{"formula": "Nb5HfN6", "sg": "No. 155", "xc": "PET-MAD-S 1.6 (machine-learned potential)", "GH [GPa]": 181.1, "modulus of elasticity (Hill average) [GPa]": 431.7, "elastic tensor component C11 [GPa]": 473.9, "elastic tensor component C12 [GPa]": 150.7, "elastic tensor component C13 [GPa]": 73.00, "elastic tensor component C33 [GPa]": 560.2}
{"formula": "Ti2ZrN3", "sg": "No. 12", "case": "C2/m order", "xc": "PET-OMat-S (machine-learned potential)", "GH [GPa]": 135.0, "modulus of elasticity (Hill average) [GPa]": 342.6, "maximum zone-centre phonon frequency ω_max of the modelled cell [cm⁻¹]": 574.4, "relative energy E_rel (reference: Immm ordering) [meV/atom]": -2.452, "Poisson's ratio νH in the Hill approximation": 0.269, "polycrystalline P-wave velocity [km/s]": 8.415}
{"formula": "Ga2Co3Ni2Fe3", "sg": "No. 99", "xc": "MACE-MPA-0 (machine-learned potential)", "GH [GPa]": 77.14, "modulus of elasticity (Hill average) [GPa]": 201.9, "elastic tensor component C11 [GPa]": 225.9, "elastic tensor component C12 [GPa]": 151.1, "elastic tensor component C13 [GPa]": 150.8, "elastic tensor component C33 [GPa]": 226.9}
{"formula": "2H-GaP", "xc": "GFN1-xTB (tight binding)", "GH [GPa]": 39.10, "modulus of elasticity (Hill average) [GPa]": 98.68, "elastic tensor component C11 [GPa]": 125.9, "elastic tensor component C12 [GPa]": 46.18, "elastic tensor component C13 [GPa]": 32.91, "elastic tensor component C33 [GPa]": 146.4, "experimental value": "GaP (F-43m): shear modulus = 56.5 GPa, Young's modulus = 140 GPa"}
{"formula": "BaB6", "sg": "No. 221", "xc": "DFT (PBEsol)", "GH [GPa]": 134.1, "modulus of elasticity (Hill average) [GPa]": 310.4, "elastic tensor component C11 [GPa]": 398.1, "elastic tensor component C12 [GPa]": 27.49, "elastic tensor component C44 [GPa]": 107.8, "Poisson's ratio νH in the Hill approximation": 0.157, "experimental value": "Young's modulus = 385.4 GPa (293 K)"}
{"formula": "cubic SnBaO3", "xc": "DFT (PBEsol)", "GH [GPa]": 96.80, "modulus of elasticity (Hill average) [GPa]": 238.9, "elastic tensor component C11 [GPa]": 280.3, "elastic tensor component C12 [GPa]": 84.37, "elastic tensor component C44 [GPa]": 96.04, "experimental value": "shear modulus = 99.9 GPa (cubic, ceramic, 298 K, about 95% dense), Young's modulus = 244 GPa (ceramic, 298 K, 95% dense)"}
{"formula": "Cu6PdSn", "sg": "P4/mmm", "xc": "SevenNet-l3i5 (machine-learned potential)", "GH [GPa]": 35.22, "modulus of elasticity (Hill average) [GPa]": 97.19, "elastic tensor component C11 [GPa]": 179.3, "elastic tensor component C12 [GPa]": 108.1, "elastic tensor component C13 [GPa]": 122.2, "elastic tensor component C33 [GPa]": 148.8}
{"formula": "Ni5CuSn6", "sg": "P-3m1", "xc": "SevenNet-l3i5 (machine-learned potential)", "GH [GPa]": 22.20, "modulus of elasticity (Hill average) [GPa]": 62.34, "elastic tensor component C11 [GPa]": 133.4, "elastic tensor component C12 [GPa]": 118.7, "elastic tensor component C13 [GPa]": 82.16, "elastic tensor component C33 [GPa]": 144.1}
{"formula": "Rh", "sg": "Fm-3m", "xc": "MACE-MPA-0 (machine-learned potential)", "GH [GPa]": 149.2, "modulus of elasticity (Hill average) [GPa]": 383.6, "elastic tensor component C11 [GPa]": 441.1, "elastic tensor component C12 [GPa]": 225.9, "elastic tensor component C44 [GPa]": 185.8, "Poisson's ratio νH in the Hill approximation": 0.285, "experimental value": "shear modulus = 149 GPa, Young's modulus = 379 GPa (fcc, 293 K), C11 = 413 GPa (single crystal), C12 = 194 GPa (fcc, 300 K), C44 = 184 GPa (single crystal), Poisson's ratio = 0.26 (fcc, 298 K, annealed)"}
{"formula": "L12 Pt3Fe", "sg": "Pm-3m", "xc": "EAM (force field)", "remark": "not the ground state", "GH [GPa]": 78.44, "modulus of elasticity (Hill average) [GPa]": 214.9, "elastic tensor component C11 [GPa]": 346.5, "elastic tensor component C12 [GPa]": 239.5, "elastic tensor component C44 [GPa]": 101.4, "Poisson's ratio νH in the Hill approximation": 0.370}
{"formula": "2H-WTe2", "xc": "rev-vdW-DF2", "GH [GPa]": 32.57, "modulus of elasticity (Hill average) [GPa]": 77.10, "elastic tensor component C11 [GPa]": 131.7, "elastic tensor component C12 [GPa]": 26.29, "elastic tensor component C13 [GPa]": 12.18, "experimental value": "WTe2 (Pmn21): Young's modulus = 149.1 GPa (monolayer)"}
{"formula": "AlSc2N3", "sg": "No. 71", "xc": "MACE-MPA-0 (machine-learned potential)", "GH [GPa]": 143.4, "modulus of elasticity (Hill average) [GPa]": 353.0}
{"formula": "Mg2SrN2", "sg": "No. 99", "xc": "AM05", "GH [GPa]": 31.89, "modulus of elasticity (Hill average) [GPa]": 83.87, "elastic tensor component C11 [GPa]": 175.9, "elastic tensor component C12 [GPa]": 14.81, "elastic tensor component C13 [GPa]": 39.55}
{"formula": "Co2NiAl", "sg": "Pmmm", "xc": "PET-OMat-S (machine-learned potential)", "GH [GPa]": 69.17, "modulus of elasticity (Hill average) [GPa]": 182.6, "Poisson's ratio νH in the Hill approximation": 0.320, "polycrystalline P-wave velocity [km/s]": 5.927, "transverse elastic wave velocity in the polycrystal [km/s]": 3.050, "θD from the mean sound velocity [K]": 452.3}
{"formula": "MgHgSe2", "sg": "P-4m2", "xc": "DFT-LDA", "GH [GPa]": 14.91, "modulus of elasticity (Hill average) [GPa]": 40.92, "elastic tensor component C11 [GPa]": 81.07, "elastic tensor component C12 [GPa]": 35.79, "elastic tensor component C13 [GPa]": 47.22}
{"formula": "BeCdSSe", "sg": "No. 156", "xc": "vdW-DF-cx", "remark": "doubtful", "GH [GPa]": 16.01, "modulus of elasticity (Hill average) [GPa]": 38.37, "elastic tensor component C11 [GPa]": 63.10, "elastic tensor component C12 [GPa]": 35.58, "elastic tensor component C13 [GPa]": 6.09, "elastic tensor component C33 [GPa]": 18.51}
{"formula": "cubic AlN", "sg": "No. 216", "xc": "optB86b-vdW", "GH [GPa]": 121.6, "modulus of elasticity (Hill average) [GPa]": 303.0, "elastic tensor component C11 [GPa]": 287.2, "elastic tensor component C12 [GPa]": 154.6, "elastic tensor component C44 [GPa]": 182.3, "experimental value": "AlN (P63mc): shear modulus = 131 GPa; AlN (hexagonal, P63mc): Young's modulus = 350 GPa (ceramic)"}
{"formula": "Hf2Y2O7", "sg": "No. 12", "xc": "DFT (PBEsol)", "GH [GPa]": 30.18, "modulus of elasticity (Hill average) [GPa]": 82.97, "Poisson's ratio νH in the Hill approximation": 0.375, "polycrystalline P-wave velocity [km/s]": 4.964, "transverse elastic wave velocity in the polycrystal [km/s]": 2.221}
{"formula": "Zr2SSe3", "sg": "P3m1", "xc": "PBE+D3(BJ)", "GH [GPa]": 27.00, "modulus of elasticity (Hill average) [GPa]": 65.38, "elastic tensor component C11 [GPa]": 119.6, "elastic tensor component C12 [GPa]": 24.49, "elastic tensor component C13 [GPa]": 9.72}
{"formula": "Ta2VC3", "sg": "C2/c", "xc": "PET-OMat-S (machine-learned potential)", "GH [GPa]": 175.1, "modulus of elasticity (Hill average) [GPa]": 437.5, "maximum zone-centre phonon frequency ω_max of the modelled cell [cm⁻¹]": 734.8, "relative energy E_rel (reference: Immm ordering) [meV/atom]": -3.165, "Poisson's ratio νH in the Hill approximation": 0.250, "polycrystalline P-wave velocity [km/s]": 6.701}
{"formula": "NaCl-type SnS", "xc": "DFT (PBEsol)", "GH [GPa]": 33.42, "modulus of elasticity (Hill average) [GPa]": 84.95, "elastic tensor component C11 [GPa]": 155.7, "elastic tensor component C12 [GPa]": 14.82, "elastic tensor component C44 [GPa]": 19.23, "Poisson's ratio νH in the Hill approximation": 0.271, "experimental value": "SnS (Pnma): shear modulus = 23.11 GPa (polycrystal, 97% dense, ultrasonic speeds), Young's modulus = 39.6 GPa (ultrasonic pulse echo), Poisson's ratio = 0.37 (ultrasonic pulse echo)"}
{"formula": "ReO3-type WO3", "xc": "DFT-LDA", "GH [GPa]": 136.0, "modulus of elasticity (Hill average) [GPa]": 347.7, "elastic tensor component C11 [GPa]": 678.3, "elastic tensor component C12 [GPa]": 52.03, "elastic tensor component C44 [GPa]": 71.76}
{"formula": "In2Ni4MnLu", "sg": "No. 166", "xc": "PET-OMat-S (machine-learned potential)", "GH [GPa]": 27.88, "modulus of elasticity (Hill average) [GPa]": 77.28, "elastic tensor component C11 [GPa]": 192.7, "elastic tensor component C12 [GPa]": 92.80, "elastic tensor component C13 [GPa]": 75.11, "elastic tensor component C33 [GPa]": 154.2}
{"formula": "Sn4PdAu3", "sg": "No. 164", "xc": "MACE-MPA-0 (machine-learned potential)", "GH [GPa]": 18.45, "modulus of elasticity (Hill average) [GPa]": 51.31, "elastic tensor component C11 [GPa]": 97.64, "elastic tensor component C12 [GPa]": 75.00, "elastic tensor component C13 [GPa]": 56.26, "elastic tensor component C33 [GPa]": 132.1}